DFT results

monoclinic NbTaCN (Cm), -3.6% uniaxial deformation along [010] / PBEsol / longest distance from C to its first shell of neighbours: 2.247 Å / mean transverse strain: 0.920 %
Pb3HfZr2O9 (P3m1), +3% biaxial strain in the (0001) plane / LDA / theoretical band gap: 2.87 eV
Zr2Ru5FeB2 (P4/mbm) / PBE / energy of formation: -0.51 eV/atom
CaHg2As2 (I4/mmm) / PET-OMat-S (machine-learned potential) / lowest optical phonon at the zone centre (negative if imaginary): -34.15 cm⁻¹
tetragonal SnFe2SrO6 (P4/mmm), under 8 GPa / r2SCAN / net moment: 0.65 μB/atom
rhombohedral titanium monosulfide (TiS) (R-3m) / BLYP (remark: doubtful: it includes the strain energy of another functional's geometry) / energy of formation: -1.22 eV/atom; vs experiment: TiS (P63/mmc): formation enthalpy = -269.8 kJ/mol, or -1.398 eV/atom (thermochemical tables of Kubaschewski et al.)
hexagonal NbTaC2 (P-6m2), P-6m2 site ordering, fraction of unlike pairs = 62% / PET-OMAD-S (machine-learned potential) / volume: 11.3 Å³/atom
rhombohedral VNaO2 (R-3m), +3% (001) biaxial strain, out-of-plane dimension fixed / PBE+U (remark: not the ground state) / net moment: 0.50 μB/atom
orthorhombic SnPb2SeTe2 (Imm2), -0.8% (010) biaxial strain / CHGNet 0.3.0 (machine-learned potential) / volume: 32.6 Å³/atom
cuprite cuprous oxide, -1.2% (111) biaxial strain / rigid-ion Morse (force field) / volume: 12.9 Å³/atom; vs experiment: unstrained Cu2O (Pn-3m): volume = 12.97 Å³/atom (diffraction)
hexagonal VTa2N3 (P-6) / PBE / volume: 10.9 Å³/atom
rhombohedral SnSSe (R3m) / optB88-vdW / density of states within about 0.2 eV of the Fermi level: 0.408 states/eV per atom / mean Fermi velocity: 5.420 10⁵ m/s
rhombohedral VNaSe2 (R-3m), same cell size and shape as NaInSe2 / PBEsol / mean distance to the nearest neighbour: 2.771 Å / mean distance from the V site to its 6 nearest neighbours: 2.643 Å
trigonal PbHgSe2 (P3m1) / WC / theoretical band gap: 0.30 eV
HfTiCN (R3m), on the lattice of HfZrCN / PBEsol / density of states within about 0.2 eV of the Fermi level: 0.330 states/eV per atom
trigonal Si3H (P-3m1), +2% (0001) biaxial strain / rev-vdW-DF2 / volume: 18.6 Å³/atom
SbSeI (Pnma) / HSE06@PBE / theoretical band gap: 1.95 eV; vs experiment: band gap = 1.7 eV (powder, diffuse reflectance)
rhombohedral GaInS3 (R3c), +1.6% (0001) biaxial strain / PET-OMAD-S (machine-learned potential) / energy relative to the unstrained cell: 5.257 meV/atom / mean in-plane stress, positive in tension: 2.588 GPa
tetragonal mercury thiogallate (HgGa2S4) (P-42m) / r2SCAN / theoretical smallest direct gap: 1.713 eV; vs experiment: HgGa2S4 (I-4): smallest direct gap = 2.84 eV
orthorhombic Nb3HfSi4 (Pmmm) / PBE / volume: 16.4 Å³/atom
Bi3Ta2N3O4 (I-4m2) / r2SCAN / energy of formation: -0.99 eV/atom
trigonal magnesium orthogermanate (Mg2GeO4) (P-3m1), uniaxial ε_[11-20] = +1.6%, ε⊥ = 0 / rigid-ion Morse (force field) / energy relative to the unstrained cell: 1.253 meV/atom / uniaxial stress, positive in tension: 2.133 GPa
tetragonal BSbO4 (I-4) / PBEsol (remark: doubtful) / mean distance from the Sb site to its 4 nearest neighbours: 1.902 Å
hexagonal CrTiS4 (P-6m2) / rVV10 (remark: doubtful) / volume: 18.2 Å³/atom
tetragonal Co6FeMn (P4/mmm) / PBE (remark: doubtful: it includes the strain energy of another functional's geometry) / energy of formation: 0.15 eV/atom
cubic CaRuO3 (Pm-3m), on the lattice of SrRuO3 / PBEsol (remark: doubtful) / net moment: 0.36 μB/atom
CdI2, sheet, -0.8% biaxial strain in its plane / MS2 / ionization energy: 6.50 eV
orthorhombic AlB5N6 (Amm2) / r2SCAN+D3(BJ) (remark: doubtful) / hole mass (harmonic mean over directions): 1.134 m_e
monoclinic NbTaO5 (Cm) / PBE / volume: 18.3 Å³/atom
cubic cesium lead chloride (Pm-3m) / r2SCAN / lattice constant a: 5.676 Å / density: 4.055 g/cm³ / mean distance to the nearest neighbour: 3.073 Å; vs experiment: a = 5.605 Å (perovskite, high-temperature form, above 47 C), density = 4.168 g/cm³ (cubic perovskite, 323 K, X-ray density)
trigonal Ta4CN (P-3) / PET-MAD-S 1.6 (machine-learned potential) / lowest optical phonon at the zone centre (negative if imaginary): 81.03 cm⁻¹
rhombohedral HfCdZnGeO6 (R3) / PBE / theoretical band gap: 2.34 eV